Simulation summary

compound; space group; theory; atomic volume [Å³ per atom]; lab value
BaRh2Zn; R-3m; r²SCAN; 24; -
Y3PdAg2In3; P-62m; r²SCAN; 23; -
CuIn3; P21/m; r²SCAN; 22; -
Ca2Ni3Cu4; Fmmm; r²SCAN; 15; -
Cs3BaMg2Br9; P-3m1; r2SCAN+rVV10; 35; -
H14B12O12; P21/c; r2SCAN+rVV10; 7; volume 7.51 Å³/atom (293 K, diffraction)
Ca2MgPt4Sn3; P-4m2; r²SCAN; 22; -
Mg14AgAl; P4/mmm; r²SCAN; 21; -